Computed values

Calculations on AlB2-type YB2 (P6/mmm) with PBEsol yield an electrical resistivity at 300 K of 13 uOhm cm. When YB2 (P6/mmm) is measured, the resistivity is 39 μΩ cm (298 K).
Calculations on tetragonal CuIr (No. 123) with PBEsol yield an electrical resistivity at 300 K of 14 uOhm cm.
Calculations on tetragonal LaNi$_2$P$_2$ (No. 139) with PBEsol yield an electrical resistivity at 300 K of 23 uOhm cm. Experimentally, it has a resistivity of 152 μΩ cm (polycrystal, 300 K, four-probe ac).
Calculations on tetragonal ZrMoC (No. 109) with PBEsol yield an electrical resistivity at 300 K of 87 uOhm cm.
With PBEsol, we obtain for TiH2 (I4/mmm) (on the lattice of ZrH2) an electrical resistivity at 300 K of 32 uOhm cm. Measurements on unstrained TiH2 (Fm-3m) find a resistivity of 71 μΩ cm (polycrystal, 298 K, AC impedance at 10 Hz).
With r2SCAN, we obtain for B1 zirconium(III) nitride (biaxial ε$_∥$ = -3%, (001) plane) an electrical resistivity at 300 K of 13 uOhm cm. In experiments on unstrained ZrN (fcc, Fm-3m), the resistivity is 21 μΩ cm.
Calculations on face-centered cubic metallic silver ([110]–[001] shear strain: +3%) with PBEsol yield an electrical resistivity at 300 K of 2 uOhm cm. Experimentally, unstrained Ag (Fm-3m) has a resistivity of 1.6 μΩ cm (bulk).
Calculations on AlB2-type titanium diboride (No. 191) (uniaxial strain ε = -1.2% along [1$\bar{1}$00]) with PBEsol yield an electrical resistivity at 300 K of 6 uOhm cm. Measurements on unstrained TiB2 (P6/mmm) find a resistivity of 6.6 μΩ cm (single crystal, 298 K, four-point ac impedance).
Calculations on tetragonal HfNbC$_2$ (No. 123) with PBEsol yield an electrical resistivity at 300 K of 19 uOhm cm.
Calculations on breithauptite (nickel monoantimonide) with r2SCAN yield an electrical resistivity at 300 K of 8 uOhm cm.
Calculations on NiAs-type scandium monotelluride (uniaxial strain ε = -2.4% along [0001]) with PBEsol yield an electrical resistivity at 300 K of 46 uOhm cm.
Calculations on Li5Zr2 (R-3m) with PBEsol yield an electrical resistivity at 300 K of 78 uOhm cm.
Calculations on hexagonal Ir$_3$Cu (No. 187) with PBEsol yield an electrical resistivity at 300 K of 14 uOhm cm.
Calculations on orthorhombic elemental gallium (No. 64) (uniaxially strained by +1% along [100], zero transverse strain) with PBEsol (remark: doubtful: the k-mesh, or the interpolation on it, may be too coarse) yield an electrical resistivity at 300 K of 13 uOhm cm. In the lab, unstrained Ga (orthorhombic, Cmce) shows a resistivity of 13.6 μΩ cm.
Calculations on Ta2NbCN2 (P3m1) with r2SCAN yield an electrical resistivity at 300 K of 22 uOhm cm.
Calculations on tetragonal HfZrCN (No. 123) with PBEsol yield an electrical resistivity at 300 K of 12 uOhm cm.
With r2SCAN, we obtain for α-diplatinum silicide an electrical resistivity at 300 K of 4 uOhm cm. Experiment gives Pt2Si (I4/mmm) a resistivity of 35.2 μΩ cm (film, 295 K, four-point probe).